Q: What does HSE give for tetragonal Au2Ag2Al (I4/mmm)?
A: The ΔHf is -0.20 eV atom⁻¹.

Q: What does GGA-PBEsol give for rhombohedral Ta6Nb (R-3) (remark: without LO-TO splitting)?
A: The maximum zone-center phonon frequency (no LO-TO splitting) is 167 1/cm.

Task: estimate the GGA-PBEsol result for tetragonal MnAu2 (I4/mmm).
Answer: D(E) averaged from about 0.2 eV below to about 0.2 eV above EF 0.310 states/eV per atom, spin polarization near the Fermi level -0.77 % and largest single-site spin moment (m_max) 3.873 Bohr magnetons
Experiment gives MnAu2 (I4/mmm) an ordered moment of 3.5 μB (for Mn).

Q: What does WC give for rhombohedral Y2CS (R3m) (remark: doubtful: the gap is so narrow that the bands may be inverted)?
A: The CBM effective mass is 0.18 mₑ.

Q: What does r²SCAN+D3(BJ) give for CF5NS2 (P-1) (at 1 GPa)?
A: The longest N bond length in the first coordination shell is 1.218 angstrom and the relative volume variation is -7.806 %.

Task: estimate the LDA result for orthorhombic In4S4TeSe (Imm2).
Answer: computed VBM–CBM gap 1.44 eV

Q: What does GGA-PBEsol give for YInSe3 (R3c)?
A: The compression modulus is 62 GPa.

Task: estimate the HSEsol result for trigonal Ga2AlP2Sb (P3m1) (P = 3 GPa).
Answer: computed VBM–CBM gap 0.59 eV

Task: estimate the r²SCAN result for tetragonal CaRhSiN (P4/nmm).
Answer: volume 15.6 Å³ per atom

Q: What does r²SCAN give for cubic CoCu (Pm-3m)?
A: The D(E) averaged from about 0.2 eV below to about 0.2 eV above EF is 0.860 states/eV per atom, the avg. Fermi velocity vF is 3.775 10⁵ m/s, the spin polarization near the Fermi level is -66.11 % and the largest single-site spin moment (m_max) is 1.852 Bohr magnetons.

Task: estimate the PET-OMat-S (machine-learned potential) result for rhombohedral Au2InSnSb2 (R3m).
Answer: elastic stiffness c11 72.49 GPa, elastic stiffness c12 59.32 GPa, elastic stiffness c13 60.81 GPa, elastic stiffness c33 52.93 GPa and elastic stiffness c44 0.31 GPa

Task: estimate the r²SCAN+D3(BJ)+SOC result for monoclinic CdHgZn2Te2Se2 (P2).
Answer: ΔHf -0.52 eV atom⁻¹